First-principles data

As measured, SrBi2Nb2O9 (Cmc21) has a = 25, b = 5.506, c = 5.506 Å (diffraction, on the paper's own axes). When SrBi2Nb2O9 in Cmc21 is calculated with BLYP, the lattice constant a is 25.784 Å, the lattice constant b is 5.703 Å and the lattice constant c is 5.783 Å.

We ran optB86b-vdW on Ba6BiB3S12 in P2_1/c and found that its lattice constant a is 12.857 Å, its lattice constant b is 21.061 Å, its lattice constant c is 8.318 Å and its cell angle β is 101.44 degrees.